compound  symmetry  system  theory  remark  result  experiment
orthorhombic TaV2Pt  Ama2, #40  -  r2SCAN  -  elastic tensor component C44 150 GPa; elastic tensor component C55 92.3 GPa; elastic tensor component C66 93.1 GPa  -
monoclinic NaPbO(AsO4)  C2/c, #15  -  r2SCAN  -  E_f -1.41 eV per atom  -
cubic K4CuZn3F12  Im-3m, #229  -  r2SCAN shifted to the HSE06 gap  -  long-wavelength index of refraction 1.46; ε_∞ 2.14; refractive index at a wavelength of 589 nm 1.47; Abbe number 82; photon energy at which the direct absorption coefficient reaches 1 μm⁻¹ 4.18 eV; calculated E_onset − E_g 0.09 eV  -
Sc3NiRu2  Cmmm  -  r2SCAN  metallic, and in good metals electrons carry most of the heat  electronic contribution to the thermal conductivity at room temperature (Wiedemann–Franz law) 110 W/m·K; K/μ 2.20; longitudinal elastic wave velocity (v_l) 5.74 km/s; transverse sound velocity 3.06 km/s; average sound velocity 3.42 km/s; T_D 403 K; κ_L,min 1.0 W/m·K  -
cubic Sr3Cu4Sn4  I-43m, #217  Sn-119 Mossbauer data  r2SCAN  -  tin isomer shift referenced to SnO2 or CaSnO3 1.98 mm/s; quadrupolar splitting for Sn 0.26 mm/s; electric field gradient V_zz at Sn -3.13 ×10²¹ V/m²; asymmetry parameter of the electric field gradient at Sn 0.00  -
orthorhombic La5Bi4Se  Immm, #71  -  r2SCAN+rVV10  -  calculated E_g (with SOC) 0.00 eV  -
rhombohedral K2PuPd3H12  R-3m, #166  -  r2SCAN  -  magnetic moment per atom 0.30 Bohr magnetons per atom  -
monoclinic RbMgAlSb2  C2/m, #12  -  r2SCAN+rVV10 shifted to the HSE06 gap  -  long-wavelength index of refraction 2.91; ε_∞ 8.49; refractive index at a wavelength of 589 nm 3.50; Δn(λ → ∞) 0.161; Δn(589 nm) 0.328; photon energy at which the direct absorption coefficient reaches 1 μm⁻¹ 1.46 eV  -
tetragonal Ba2LaUO6  I4/m, #87  -  r2SCAN+U  -  electron mass m* in the basal (ab) plane 3.4 m_0; effective mass of electrons along the crystallographic c axis 2.6 m_0  -
hexagonal PdSe  P63/mmc, #194  -  r2SCAN  -  V/N 18.4 Å^3/atom  PdSe (P42/mbc): volume = 19.50 Å³/atom (153 K, diffraction)
tetragonal Nb2NiOsSn2  I-42d, #122  -  r2SCAN  -  E_f -0.30 eV per atom  -
BaCu2F8  C2  -  r2SCAN  -  electron effective mass m_e* at 3° from a 3.7 m_0; conduction-band effective mass at 3° from the normal to the (001) plane 17 m_0  -